Computed values

| formula | space group | case | theory | remark | result | experiment |
|---|---|---|---|---|---|---|
| Si1 V1 W1 | F$\bar{4}$3m, no. 216 | - | DFT-LDA | - | formation energy 0.57 eV/atom | - |
| NaCl-type CaTe | - | at 0.5 GPa | DFT (r2SCAN) | - | hole mass (harmonic mean over directions) 0.351 m_e | - |
| Al2 V1 | P6/mmm, no. 191 | - | PET-OMat-S (machine-learned potential) | - | volume 14.8 Å³/atom | - |
| Ge3 Na1 | Pm$\bar{3}$m, no. 221 | - | WC | - | calculated band gap 0.00 eV | - |
| Heusler ScNi$_{2}$Ga | - | - | PET-OMAD-S (machine-learned potential) | without LO-TO splitting | highest zone-center phonon frequency 274 cm-1 | - |
| ZnAl2O4 spinel | Fd-3m | +0.8% uniaxial strain along [001] | DFT (PBEsol) | - | lowest optical phonon at the zone centre (negative if imaginary) 186.4 cm⁻¹; mean lattice thermal conductivity at 300 K 27.67 W/(m K); lattice thermal conductivity across the c axis at 300 K 27.80 W/(m K); lattice thermal conductivity along the c axis at 300 K 27.39 W/(m K); mean lattice thermal conductivity at 300 K with a single isotope of each element 28.40 W/(m K) | unstrained ZnAl2O4 (Fd-3m): thermal conductivity = 27.3 W/(m K) (ceramic, 97.0% dense, xenon flash) |
| zinc-blende ZnTe | - | +1% strain applied along the [111] axis | DFT (PBEsol) | doubtful | uniaxial stress, positive in tension 0.652 GPa | - |
| As2 K4 Zn1 | R$\bar{3}$m, no. 166 | - | DFT (PBEsol) | - | density 2.473 g/cm³; mean distance to the nearest neighbour 2.896 Å; lattice constant a 5.688 Å; lattice constant c 26.72 Å; mean distance from As to its nearest neighbour 2.291 Å | a = 5.753, c = 26.866 Å (293 K, diffraction) |
| cubic BAs | - | (111) plane strained biaxially by +2.4%, remaining dimensions unchanged | GW (G0W0 from PBEsol) | - | calculated smallest direct gap 3.809 eV | unstrained BAs (F-43m): smallest direct gap = 4.12 eV (298 K, ellipsometry) |
| B2 N1 P1 | P$\bar{4}$m2, no. 115 | - | DFT-LDA | - | elastic constant C13 123.9 GPa; elastic constant C33 525.0 GPa; elastic constant C44 258.7 GPa; Poisson's ratio (Hill average) 0.148; Vickers hardness (empirical estimate) 33.62 GPa; longitudinal speed of sound in a polycrystal 12.82 km/s | - |
| Nb1 V1 | Pm$\bar{3}$m, no. 221 | lattice fixed to that of VMn | DFT (PBEsol) | - | density of states within about 0.2 eV of the Fermi level 1.116 states/eV per atom | - |
| In1 N2 Y1 | P$\bar{4}$m2, no. 115 | - | DFT (PBE) | - | volume 17.2 Å³/atom | - |